Computed values

In the lab, CdO (Fm-3m) shows a = 4.695 Å (rock salt, X-ray diffraction) and a density of 8150 kg/m³, or 8.15 g/cm³ (cubic, 298 K). According to r2SCAN meta-GGA, CdO (Fm-3m) has a unit-cell parameter a of 4.706 Å, a mass density of 8.184 g cm⁻³, a mean nearest-neighbor separation of 2.353 Å, a shortest Cd–X distance (X in the first shell) of 2.353 Å and a first-shell Cd bond distance (max.) of 2.353 Å. According to SCAN, intermetallic RuRh3 (#221) has a calculated VBM–CBM gap of 0.0 eV. As measured, unstrained C (P63/mmc) has a volume of 8.82 Å³/atom (diffraction). According to GFN1-xTB (tight binding), 2H graphite (C) ((0001) plane strained biaxially by +1.5%) has a volume of 9 A^3/atom. According to PET-OMat-S (machine-learned potential), intermetallic CoRuAl2 (#123) (superlattice period 1 + 1) has a volume of 13 A^3/atom. When CuAl (C2/m) is measured, the formation enthalpy is -9.8 kcal/mol (298 K). According to MACE-MPA-0 (machine-learned potential), intermetallic CuAl (#123) (remark: doubtful: it relaxed to a cell whose proportions differ from the given one's by over 8%) has a heat of formation of -0.2 eV per atom. According to r2SCAN meta-GGA, intermetallic Pt2Ga3 (#164) ((0001) plane strained biaxially by +0.75%) has a N(E) within ~0.2 eV of EF of 0.227 states/eV per atom, an unscreened plasma energy averaged over polarisation directions of 5.426 eV, a ħω_p,ab of 5.909 eV, a bare c-axis plasma frequency ωp,c of 4.300 eV, a directionally averaged resistivity–mean free path product of 16.05 10⁻¹⁶ Ω m² and a basal-plane ρλ of 14.04 10⁻¹⁶ Ω m². Measurements on SiC (3-layer polytype, F-43m) at ambient pressure find a highest zone-centre phonon of 795 cm⁻¹ (Raman). At the GFN1-xTB (tight binding) level, wurtzite SiC (6 GPa) (remark: without LO-TO splitting) shows a highest-frequency Γ mode without LO–TO splitting of 744 cm^-1. According to WC, calcium tantalum oxide (CaTa2O6) (#162) (remark: doubtful: it includes the strain energy of another functional's geometry) has a heat of formation of -3.0 eV per atom. According to DFT (PBEsol), lead zinc sulfide (PbZnS2) (#186) has a heat of formation of -0.5 eV per atom. At the DFT (PBEsol) level, nickel silicide (Ni3Si) (#221) (uniaxial [110] strain of -1.6%) (remark: doubtful) shows a N(E) within ~0.2 eV of EF of 0.448 states/eV per atom. In the lab, Pb (Fm-3m) shows a volume of 30.33 Å³/atom (diffraction). At the DFT (PBEsol) level, Pb (#225) shows a volume of 30 A^3/atom. According to revPBE+D3(BJ), RbO3F (#160) has a calculated Eg (direct) of 2.063 eV. Experiment gives unstrained Ir (Fm-3m) a volume of 14.15 Å³/atom (diffraction). At the DFT (PBEsol) level, fcc Ir (uniaxial [001] strain of +3.6%) shows a volume of 14 A^3/atom. At the DFT (PBE) level, ordered Ga0.5Al0.5N (#160) (under uniaxial strain of +1% in the [1-100] direction, other dimensions fixed) shows an E(ε) − E(0) of 1.258 meV per atom and a stress along the uniaxial loading direction (positive for tension) of 3.551 GPa. According to RPBE, intermetallic InSn3 (#139) (remark: doubtful: it includes the strain energy of another functional's geometry) has a mixing energy relative to In and Sn in the I4/mmm structure of 0.227 meV per atom. When Ti2CS (P63/mmc) is measured, the volume is 12.49 Å³/atom (diffraction). According to vdW-DF-cx, Ti2CS (P63/mmc) has a volume of 12 A^3/atom. As measured, LaPb3 (Pm-3m) has a formation enthalpy of -229.3 kJ/mol (300 K, direct isoperibol calorimetry). According to DFT-LDA, LaPb3 (Pm-3m) has a heat of formation of -0.5 eV per atom. According to DFT (PBE), hafnium tantalum boride (HfTaB4) (#47) has a volume of 10 A^3/atom. Experiment gives ZrB2 (P6/mmm) a resistivity of 9.2 μΩ cm (hexagonal) and a resistivity of 9.2 μΩ cm (AlB2 type, 293 K). At the DFT (PBEsol) level, AlB2-type ZrB2 (P6/mmm) shows a phonon contribution to the basal-plane electrical resistivity at 300 K of 4.442 μΩ cm, a c-axis resistivity due to electron-phonon scattering at 300 K of 5.587 μΩ cm, an electron-phonon coupling parameter of 0.113 and an electron mean free path λ (300 K) of 51.19 nm. At the DFT (PBEsol) level, Cu3Au-type HfIr3 (+2.4% biaxial strain in (001), no Poisson relaxation) shows a N(E) within ~0.2 eV of EF of 0.728 states/eV per atom, a ⟨vF⟩ of 4.798 10⁵ m/s, an unscreened plasma energy averaged over polarisation directions of 5.865 eV, a ħω_p,ab of 5.774 eV, a bare c-axis plasma frequency ωp,c of 6.043 eV and a directionally averaged resistivity–mean free path product of 8.124 10⁻¹⁶ Ω m². According to r2SCAN meta-GGA, thallium tantalum oxide (Tl3TaO4) (#217) has a mass density of 8.803 g cm⁻³, a mean nearest-neighbor separation of 2.219 Å, a unit-cell parameter a of 6.866 Å and a mean radius of the first coordination shell around the oxygen site of 1.866 Å. According to r2SCAN meta-GGA, HfSiC2 (P-4m2) (-2% biaxial strain in the (001) plane) has a volume of 13 A^3/atom. Experimentally, Pt (Fm-3m) has a = 3.92 Å (fcc) and a density of 21.4 g/cm³ (fcc, 293 K). At the DFT (PBEsol) level, fcc Pt shows a unit-cell parameter a of 3.916 Å, a mass density of 21.58 g cm⁻³, a mean nearest-neighbor separation of 2.769 Å and a mean interatomic distance between platinum and its 12 nearest neighbouring atoms of 2.769 Å. At the rVV10 level, ordered Hf0.5Zr0.5N (#160) shows a heat of formation of -1.5 eV per atom.